{"formula": "wurtzite BeS", "xc": "GW (G0W0@PBE)", "calculated band gap [eV]": 5.13, "experimental value": "BeS (F-43m): band gap = 5.5 eV"}
{"formula": "CsRbLi4Cl6", "sg": "C2/m", "xc": "HSE06@PBE", "calculated smallest direct gap [eV]": 6.436}
{"formula": "PbAlS2F", "sg": "P4/mmm", "xc": "GW (G0W0@PBE)", "calculated band gap [eV]": 0.60}
{"formula": "SnGe4S4Se", "sg": "R3m", "xc": "PBE+rVV10L", "calculated band gap [eV]": 0.28}
{"formula": "PtNi2", "sg": "I4/mmm", "case": "+1.6% uniaxial strain along [110]", "xc": "PET-OMat-S (machine-learned potential)", "strain energy [meV per atom]": 1.858, "uniaxial stress (tension positive) [GPa]": 2.930}
{"formula": "Cs2TaNbO6", "sg": "Fm-3m", "xc": "DFT-PBE", "G_H [GPa]": 114.3, "VRH Young's modulus [GPa]": 280.1, "C11 [GPa]": 326.2, "C12 [GPa]": 91.46, "C44 [GPa]": 112.4}
{"formula": "HgZn7Te8", "sg": "Pm", "xc": "DFT-r2SCAN", "volume per atom [Å³/atom]": 29.4}
{"formula": "MnCoNiGe", "sg": "F-43m", "xc": "DFT-PBE", "volume per atom [Å³/atom]": 12.1}
{"formula": "MnPtNi6", "sg": "Fm-3m", "xc": "DFT-PBEsol", "volume per atom [Å³/atom]": 11.3}
{"formula": "Sr2TiVO6", "sg": "P4/mmm", "xc": "DFT-r2SCAN", "formation energy from the elements [eV atom⁻¹]": -3.28}
{"formula": "anti-Ruddlesden-Popper Sr4Sb2O", "sg": "I4/mmm", "xc": "HSE06@PBE", "calculated band gap [eV]": 1.69}
{"formula": "Ba6SnPbO2", "sg": "Fm-3m", "xc": "DFT-PBE", "incompressibility [GPa]": 36}
{"formula": "Sr2TiReO6", "sg": "Fm-3m", "xc": "WC", "remark": "doubtful: it includes the strain energy of another functional's geometry", "formation energy from the elements [eV atom⁻¹]": -2.71}
{"formula": "FeSi-type RuSi", "sg": "P213", "xc": "PET-MAD-S 1.6 (machine-learned potential)", "remark": "without LO-TO splitting", "highest Γ-point phonon frequency [1/cm]": 404}
{"formula": "Mo2NbCN2", "sg": "Pm", "case": "on the lattice of Ta2NbCN2", "xc": "DFT-PBEsol", "mean distance to the closest neighbouring atom [Å]": 2.054, "mean radius of the first coordination shell around the molybdenum site [Å]": 2.111}
{"formula": "Pb3ZrSn2O9", "sg": "Pmm2", "case": "+1% biaxial strain in the (001) plane", "xc": "PET-OMAD-S (machine-learned potential)", "strain energy [meV per atom]": 2.061, "half-trace of the in-plane stress tensor (compression negative) [GPa]": 2.345}
{"formula": "CuPt-ordered GaAlAs2", "case": "ε_biax = +1% in the (0001) plane", "xc": "DFT-PBE", "strain energy [meV per atom]": 2.036, "half-trace of the in-plane stress tensor (compression negative) [GPa]": 1.430}
{"formula": "CaLa2S4", "sg": "I-42d", "case": "-2% biaxial strain in the (001) plane", "xc": "DFT-PBEsol", "lowest zone-center optical phonon frequency (negative if imaginary) [1/cm]": 95.56}
{"formula": "rhombohedral LiNbO3", "sg": "R3c", "case": "+1% [1-100] uniaxial strain", "xc": "DFT-PBE", "length of lattice vector a [Å]": 5.221, "unit cell dimension c [Å]": 13.97, "D_calc [g/cm³]": 4.494, "mean distance to the closest neighbouring atom [Å]": 1.923, "shortest O nearest-neighbour distance [Å]": 1.877, "largest O–ligand distance in the first coordination shell [Å]": 2.284, "experimental value": "unstrained LiNbO3 (R3c): a = 5.148, c = 13.863 Å (hexagonal axes), density = 4.64 g/cm³ (298 K)"}
{"formula": "B2 LaHg", "xc": "MS2", "calculated band gap [eV]": 0.00}
{"formula": "TaV6N7", "sg": "R-3", "xc": "MACE-MPA-0 (machine-learned potential)", "volume per atom [Å³/atom]": 8.9}
{"formula": "hexagonal La2O3", "xc": "GW (G0W0@PBEsol)", "calculated smallest direct gap [eV]": 5.775, "experimental value": "La2O3 (C-form, Ia-3): optical gap = 5.6 eV (film, onset of strong absorption, UV absorption edge)"}
{"formula": "Li3BaGaTe4", "sg": "P-43m", "xc": "DFT-PBEsol", "lowest zone-center optical phonon frequency (negative if imaginary) [1/cm]": 42.47}
{"formula": "ZrNF", "sg": "F-43m", "xc": "DFT-r2SCAN", "G_H [GPa]": 76.14, "VRH Young's modulus [GPa]": 204.5, "C11 [GPa]": 453.6, "C12 [GPa]": 99.49, "C44 [GPa]": 39.74}
{"formula": "AgBiNb4O12", "sg": "P-1", "xc": "SevenNet-0 (machine-learned potential)", "volume per atom [Å³/atom]": 18.7}
{"formula": "AlAs", "case": "(001) biaxial strain, ε_∥ = -3%, ε_⊥ = 0", "xc": "GW (G0W0@LDA)", "calculated band gap [eV]": 1.78, "experimental value": "unstrained AlAs (F-43m): band gap = 2.16 eV (298 K)"}
{"formula": "MgCdZnO3", "sg": "P3m1", "case": "ε_biax = -2% in the (0001) plane", "xc": "DFT-PBEsol", "harmonic average of the effective mass of holes over crystal directions [m_e]": 1.026, "strain energy [meV per atom]": 8.264, "half-trace of the in-plane stress tensor (compression negative) [GPa]": -6.122}
{"formula": "VAlO3", "sg": "R32", "xc": "AM05", "spin polarization ratio near the Fermi energy [%]": 99.98, "largest local spin magnetic moment μ_spin [μB]": 1.822}
{"formula": "Ga4Br7", "sg": "R-3m", "case": "-0.75% biaxial strain in the (0001) plane", "xc": "HSE06@PBE", "calculated smallest direct gap [eV]": 2.961}
{"formula": "Fe7Co", "sg": "Im-3m", "xc": "DFT-PBE", "length of lattice vector a [Å]": 5.698, "D_calc [g/cm³]": 8.075, "mean distance to the closest neighbouring atom [Å]": 2.467}
{"formula": "GaRu3C", "sg": "Pm-3m", "case": "constrained to the ZrRu3C lattice", "xc": "DFT-PBE", "incompressibility [GPa]": 198}
{"formula": "InGaN2", "sg": "Cm", "xc": "DFT-PBEsol", "calculated smallest direct gap [eV]": 0.455, "experimental value": "In0.5Ga0.5N (alloy, wurtzite, P63mc): band gap = 1.75 eV (film, 295 K, optical absorption)"}